According to DFT (PBE), Be1 S2 Zn1 (P3m1, no. 156) (+3% (0001) biaxial strain) has an energy relative to the unstrained cell of 14.57 meV/atom and a mean in-plane stress, positive in tension of 4.512 GPa. At the DFT (PBEsol) level, 2H-aluminium nitride shows a hole mass (harmonic mean over directions) of 0.651 m_e, a shear modulus (Hill average) of 119.3 GPa, a Young's modulus (Hill average) of 299.0 GPa, an elastic constant C11 of 379.9 GPa, an elastic constant C12 of 137.3 GPa and an elastic constant C13 of 107.2 GPa. Experimentally, it has a shear modulus of 126 GPa (ceramic, hot-pressed), a Young's modulus of 350 GPa (hexagonal, ceramic, approximate), a C11 of 411 GPa (wurtzite, single crystal, Brillouin scattering), a C12 of 140 GPa and a C13 of 100 GPa (wurtzite, 300 K). At the DFT (PBEsol) level, Nb1 Ru1 Ta1 W1 (F-43m, no. 216) shows an elastic Debye temperature of 379.6 K. According to DFT (PBEsol), B3 zinc monoxide (under 1.5 GPa) has a bulk modulus of 154 GPa. As measured, ZnO (P63mc) at ambient pressure has a bulk modulus of 143.6 GPa (ultrasonics). According to PET-OMAD-S (machine-learned potential), Al1 B1 N2 (R3m, no. 160) (-0.5% axial strain in the [0001] direction) has a mean lattice thermal conductivity at 300 K of 34.27 W/(m K), a lattice thermal conductivity across the c axis at 300 K of 30.69 W/(m K), a lattice thermal conductivity along the c axis at 300 K of 41.44 W/(m K) and a mean lattice thermal conductivity at 300 K with a single isotope of each element of 34.68 W/(m K). According to GLLB-SC, delafossite copper(I) gallium oxide (under 5 GPa) has a calculated smallest direct gap of 3.131 eV. As measured, CuGaO2 (Pna21) at ambient pressure has a band gap of 1.47 eV (powder, diffuse reflectance absorption edge). At the revPBE level, gamma-zirconium monohydride (shear strain of +1.5% between the [001] and [100] directions) shows a density of states within about 0.2 eV of the Fermi level of 0.539 states/eV per atom, a mean Fermi velocity of 3.077 10⁵ m/s, an energy relative to the unstrained cell of 0.464 meV/atom and a shear stress of 0.736 GPa. According to DFT (PBEsol), w-boron nitride has a volume of 6 Å³/atom. As measured, BN (F-43m) has a volume of 5.91 Å³/atom (diffraction). At the PET-OMat-S (machine-learned potential) level, GaB3P4 (P-43m) shows a mean lattice thermal conductivity at 300 K of 78.29 W/(m K) and a mean lattice thermal conductivity at 300 K with a single isotope of each element of 85.51 W/(m K). At the DFT (PBEsol) level, Al2 Ga1 N3 (P3m1, no. 156) shows a volume of 11 Å³/atom. According to DFT (PBEsol), C3 Nb1 Ta2 (P-3m1, no. 164) has a density of states within about 0.2 eV of the Fermi level of 0.319 states/eV per atom, a shear modulus (Hill average) of 227.8 GPa, a Young's modulus (Hill average) of 557.5 GPa, an elastic constant C11 of 627.5 GPa, an elastic constant C12 of 168.8 GPa and an elastic constant C13 of 213.2 GPa. At the DFT (PBEsol) level, hexagonal gallium mononitride ((0001) biaxial strain, ε_∥ = -3%, ε_⊥ = 0) (remark: doubtful) shows a mean in-plane stress, positive in tension of -16.23 GPa.